{"compound": "Hf2Ta2C3", "space_group": "I4/mmm, #139", "method": "r²SCAN+SOC", "density of states within about 0.2 eV of the Fermi level [states/eV per atom]": 0.495}
{"compound": "RbRhF6", "space_group": "R-3m, #166", "method": "r²SCAN+rVV10", "formation energy [eV/atom]": -2.10}
{"compound": "Fr2K2Br3Cl", "space_group": "Pm, #6", "method": "GGA-PBEsol", "shear modulus (Hill average) [GPa]": 6.62, "Young's modulus (Hill average) [GPa]": 17.11, "highest zone-centre vibration of the computed cell [cm⁻¹]": 123.0, "energy of mixing from FrKCl2 and FrKBr2 in the R-3m structure [meV/atom]": 3.085, "Poisson's ratio (Hill average)": 0.293, "longitudinal speed of sound in a polycrystal [km/s]": 2.347}
{"compound": "Cs2NaCaF6", "space_group": "Fm-3m", "system": "at 6 GPa", "method": "r²SCAN", "remark": "without LO-TO splitting", "highest zone-center phonon [cm-1]": 452}
{"compound": "GaN (gallium(III) nitride)", "system": "+2% biaxial strain parallel to (10-10)", "measured": "unstrained GaN (P63mc): volume 11.52 Å³/atom (diffraction)", "method": "r²SCAN", "volume [Å³/atom]": 11.7}
{"compound": "LaCN2I", "space_group": "P2_1/m, #11", "method": "r²SCAN", "volume [Å³/atom]": 18.8}
{"compound": "PoTeSe4", "space_group": "C2, #5", "method": "rVV10", "volume [Å³/atom]": 29.5}
{"compound": "MgCuP", "space_group": "P4/nmm", "method": "PET-MAD-S 1.6 (machine-learned potential)", "shear modulus (Hill average) [GPa]": 47.87, "Young's modulus (Hill average) [GPa]": 122.7, "elastic constant C11 [GPa]": 175.7, "elastic constant C12 [GPa]": 33.82, "elastic constant C13 [GPa]": 66.77, "elastic constant C33 [GPa]": 156.6}
{"compound": "Mn2SnS4", "space_group": "Cmmm", "method": "rev-vdW-DF2+SOC", "magnetic moment [μB/atom]": 0.00}
{"compound": "Ti2FeB6", "space_group": "R-3m", "method": "HSE", "elastic constant C13 [GPa]": 93.93, "elastic constant C33 [GPa]": 443.1, "elastic constant C44 [GPa]": 201.1, "largest spin moment on one atom [μB]": 3.527, "Poisson's ratio (Hill average)": 0.153, "longitudinal speed of sound in a polycrystal [km/s]": 10.81}
{"compound": "ZrTiZn", "space_group": "P4/nmm, #129", "system": "at the lattice parameters of ZrTiCu", "method": "r²SCAN+SOC", "calculated band gap [eV]": 0.00}
{"compound": "In3Ga5Se5S3", "space_group": "P3m1, #156", "system": "+1.5% biaxial strain parallel to (0001)", "method": "HSE06+D3(BJ)", "lowest optical phonon at the zone centre (negative if imaginary) [cm⁻¹]": 16.03}
{"compound": "Ir5Pt", "space_group": "P4/mmm, #123", "method": "DFT-LDA", "density of states within about 0.2 eV of the Fermi level [states/eV per atom]": 0.970}
{"compound": "Y3IrZn2Al3", "space_group": "P-62m, #189", "method": "GGA-PBEsol", "lowest optical phonon at the zone centre (negative if imaginary) [cm⁻¹]": 96.38, "resistivity from phonons at 300 K (in the basal plane) [μΩ cm]": 70.53, "resistivity from phonons at 300 K (along c) [μΩ cm]": 55.57, "electron-phonon coupling constant λ": 0.831, "electrons' mean free path at 300 K [nm]": 2.491}
{"compound": "YPd2ZnGa2", "space_group": "P-3m1", "method": "PET-OMat-S (machine-learned potential)", "shear modulus (Hill average) [GPa]": 28.30, "Young's modulus (Hill average) [GPa]": 77.27, "elastic constant C11 [GPa]": 169.0, "elastic constant C12 [GPa]": 84.92, "elastic constant C13 [GPa]": 65.61, "elastic constant C33 [GPa]": 114.2}
{"compound": "TaRu3AlZn", "space_group": "I4/mmm", "method": "MS0", "density of states within about 0.4 eV of the Fermi level [states/eV per atom]": 0.599}